Simulation summary

In the lab, Nb2N (P-31m) shows a = 5.267, c = 4.987 Å. In the lab, Nb2N (phase not stated) shows a density of 8.08 g/cm³. β-Nb₂N [P-31m, No. 162] was studied in LDA, where its unit cell dimension a equals 5.233 Å, its c-axis lattice parameter equals 4.920 Å, its density ρ equals 8.530 g cm⁻³, its mean NN distance equals 2.134 Å and its shortest nearest-neighbor distance equals 2.133 Å. Within optB88-vdW, a nanosheet of Pt₄Se₇Te [Cm, No. 8] (1-layer-thick film) (remark: doubtful) is found to have an ionization potential of 5.04 eV.